Computed values

Compound & Space group & System & Theory & Remark & Result & expt. \\
\hline
monoclinic Tl$_2$S & No. 12 & - & WC & - & calculated smallest direct gap 0.378 eV & Tl2S (R-3): band gap = 1.0 eV (approximate) \\
trigonal Ac$_2$O$_3$ & No. 164 & under biaxial strain of -1% in the (0001) plane & PBEsol & - & calculated smallest direct gap 3.814 eV & - \\
tetragonal HfSi$_5$N$_8$ & No. 82 & under biaxial strain of +1% in the (001) plane & SCAN+rVV10 & - & calculated smallest direct gap 4.046 eV & - \\
triclinic RbGaBr$_6$ & No. 1 & - & HSEsol & - & calculated smallest direct gap 3.427 eV & - \\
trigonal CsAlAsH & No. 156 & under biaxial strain of +1.6% in the (0001) plane & DD-r2SCANH & - & calculated smallest direct gap 2.953 eV & - \\
monoclinic Sn$_2$H$_2$Cl$_4$ & No. 14 & - & GLLB-SC & - & calculated smallest direct gap 5.142 eV & - \\
kesterite Cu2ZnGeS4 & - & -3% uniaxial strain along [110] & HSE06 & - & calculated smallest direct gap 1.959 eV; median energy of the optical transitions 6.354 eV & unstrained Cu2ZnGeS4 (I-4): band gap = 2.07 eV (300 K, optical transmission) \\
cubic TiS$_2$ & - & - & HSE06 & - & calculated smallest direct gap 0.252 eV & - \\
cinnabar-type HgSe & P3221 & +1.2% shear strain between [11-20] and [1-100] & r2SCAN+rVV10 & - & calculated smallest direct gap 1.034 eV & unstrained HgSe (F-43m): band gap = 0.0 eV (zero-gap material) \\
monoclinic CO$_2$ & No. 9 & - & HSE06 & - & calculated smallest direct gap 9.674 eV & - \\
trigonal Zn$_2$Ga$_2$S$_2$Se$_3$ & No. 164 & - & HSE06+D3(BJ) & - & calculated smallest direct gap 1.507 eV; hole mass (harmonic mean over directions) 0.505 m_e & - \\
rhombohedral Mn$_6$Te$_5$S & No. 146 & uniaxial [11$\bar{2}$0] strain of +1.6% & HSE06 & - & calculated smallest direct gap 1.671 eV; largest spin moment on one atom 4.557 μB; energy relative to the unstrained cell 1.263 meV/atom; uniaxial stress, positive in tension 1.050 GPa & - \\
BeS & P42/mnm & - & HSE06 & - & calculated smallest direct gap 4.944 eV & - \\
monoclinic Ge$_2$Sb$_4$SeTe$_7$ & No. 6 & shear strain of +1.12% between the [010] and [001] directions & rev-vdW-DF2 & doubtful: the gap is so narrow that the bands may be crossed or inverted & calculated smallest direct gap 0.220 eV & - \\
rhombohedral CrNiF$_6$ & No. 148 & under biaxial strain of -3% in the (0001) plane & r2SCAN & - & calculated smallest direct gap 0.496 eV & - \\
sinoite (Si$_2$N$_2$O) & - & shear strain of +1.2% between the [100] and [010] directions & PBEsol+D3(BJ) & - & calculated smallest direct gap 5.026 eV & - \\
orthorhombic K$_2$CdSiTe$_4$ & No. 42 & under biaxial strain of +0.75% in the (010) plane & HSE06 & - & calculated smallest direct gap 1.573 eV; hole mass (harmonic mean over directions) 0.609 m_e; energy relative to the unstrained cell 0.486 meV/atom; mean in-plane stress, positive in tension 0.309 GPa & - \\
monoclinic Ge$_5$S$_2$Se$_2$Te & No. 12 & - & SCAN & - & calculated smallest direct gap 0.260 eV & - \\
bixbyite In$_2$O$_3$ & No. 206 & under biaxial strain of -1.5% in the (111) plane & HSE06 & - & calculated smallest direct gap 2.657 eV & unstrained In2O3 (bixbyite, Ia-3): band gap = 2.9 eV \\
monoclinic ordered Ge$_{0.125}$Si$_{0.875}$ & No. 8 & biaxially strained by +1.6% in the (010) plane, cell otherwise fixed & GFN1-xTB (tight binding) & - & calculated smallest direct gap 0.721 eV & - \\
TaNbN2 & Imm2 & -3% biaxial strain in the (001) plane, other dimensions held & HSE06@PBE & - & calculated smallest direct gap 1.337 eV & - \\
K2TaNbO6 & Cm & -1% uniaxial strain along [001] & optB88-vdW & - & calculated smallest direct gap 2.422 eV & - \\
Fr2KInCl6 & Fm-3m & - & HSE06 & - & calculated smallest direct gap 5.038 eV; median energy of the optical transitions 11.32 eV & - \\
chalcopyrite AgInSe$_2$ & No. 122 & biaxially strained by +1% in the (110) plane, cell otherwise fixed & HSE06 & - & calculated smallest direct gap 0.967 eV; energy relative to the unstrained cell 1.832 meV/atom; mean in-plane stress, positive in tension 1.020 GPa & unstrained AgInSe2 (I-42d): band gap = 1.18 eV \\
monoclinic SrSnN$_2$O$_8$ & No. 12 & - & r2SCAN-L & - & calculated smallest direct gap 3.118 eV & - \\
BaRuN3 & C2/m & - & r2SCAN & - & calculated smallest direct gap 0.196 eV & - \\
cubic Sc$_2$Ni$_2$O$_7$ & No. 227 & - & PBEsol & - & calculated smallest direct gap 0.920 eV & - \\
orthorhombic CuCoSnSe$_4$ & No. 74 & under biaxial strain of +1% in the (001) plane & HSE06 & - & calculated smallest direct gap 0.788 eV; energy relative to the unstrained cell 1.465 meV/atom; mean in-plane stress, positive in tension 1.109 GPa & - \\
monoclinic Ca$_2$Pb$_4$Se$_3$S$_3$ & No. 10 & - & HSE06 & - & calculated smallest direct gap 1.532 eV; hole mass (harmonic mean over directions) 0.243 m_e & - \\
Cu3P & Pm-3m & - & r2SCAN & - & calculated smallest direct gap 0.589 eV & - \\
trigonal CaZn$_2$O$_3$ & No. 156 & 3 GPa & GW (G₀W₀@PBE) & - & calculated smallest direct gap 2.426 eV & - \\
LaBiO3 & P-3m1 & on the lattice of YBiO3 & HSE06 & - & calculated smallest direct gap 3.784 eV & - \\